As measured, MnS (F-43m) at ambient pressure has a volume of 21.95 Å³/atom (diffraction). Calculations on MnS (P63/mmc) (at 5 GPa) with MACE-MPA-0 (machine-learned potential) (remark: doubtful: it relaxed to a cell whose proportions differ from the given one's by over 8%) yield a volume per atom of 13.3 Å^3/atom. Calculations on Fe₃Mn (C2/m, No. 12) with PET-OMat-S (machine-learned potential) yield a volume per atom of 11.0 Å^3/atom. With MACE-MPA-0 (machine-learned potential), we obtain for Al₃Sb₂P (Cmc2₁, No. 36) a volume per atom of 26.3 Å^3/atom. With rev-vdW-DF2, we obtain for Ga₂Pb₂Te₅ (P3̄m1, No. 164) (-2% biaxial strain in the (11-20) plane) a volume per atom of 29.7 Å^3/atom. With LDA, we obtain for cubic perovskite cesium germanium bromide a volume per atom of 31.0 Å^3/atom. Calculations on lead-tin yellow type I (P4₂/mbc, No. 135) (at 4 GPa) with SevenNet-l3i5 (machine-learned potential) yield a volume per atom of 17.0 Å^3/atom. Calculations on CdCuAl4O8 (F-43m) (+1% biaxial strain in the (001) plane) with GGA-PBE yield a volume per atom of 10.4 Å^3/atom. Calculations on InCdScO₄ (R3m, No. 160) (at 7.5 GPa) with PET-OMat-S (machine-learned potential) yield a volume per atom of 13.5 Å^3/atom. With GGA-PBE, we obtain for MgZnTi2O6 (R3) (-0.5% biaxial strain in the (0001) plane) a volume per atom of 10.5 Å^3/atom. Calculations on ScYN₂ (P4/mmm, No. 123) with r²SCAN yield a volume per atom of 13.1 Å^3/atom. With MACE-MPA-0+D3(BJ) (machine-learned potential), we obtain for ordered Cd₀.₄Zn₀.₆S₀.₆Se₀.₄ (R3m, No. 160) a volume per atom of 23.1 Å^3/atom. Calculations on CuPt-ordered Ga₀.₅Al₀.₅As (R3m, No. 160) (+3.6% uniaxial strain along [0001]) with GFN1-xTB (tight binding) yield a volume per atom of 23.3 Å^3/atom. With MACE-MPA-0+D3(BJ) (machine-learned potential), we obtain for NdOI (P4/nmm, No. 129) (at 2 GPa) a volume per atom of 23.1 Å^3/atom. Measurements on GeS (Pnma) find a volume of 20.48 Å³/atom (diffraction). With SCAN, we obtain for rock-salt germanium monosulfide a volume per atom of 19.5 Å^3/atom. Calculations on ordered Zn₀.₅Hg₀.₅Se₀.₅Te₀.₅ (Pmm2, No. 25) (+4.5% biaxial strain in the (001) plane) with GGA-PBEsol yield a volume per atom of 28.8 Å^3/atom. Calculations on NiCo₂RuSi₄ (R3̄m, No. 166) with MACE-MPA-0 (machine-learned potential) yield a volume per atom of 11.3 Å^3/atom.